{"formula": "monoclinic RbCrCl₃", "sg": "No. 15", "xc": "r2SCAN+U", "formation energy [eV per atom]": -1.75}
{"formula": "rhombohedral magnesium diiodide", "sg": "No. 166", "experimental value": "MgI2 (P-3m1): volume 34.18 Å³/atom (150 K, diffraction)", "xc": "r2SCAN+rVV10", "volume [Å³ per atom]": 34.3}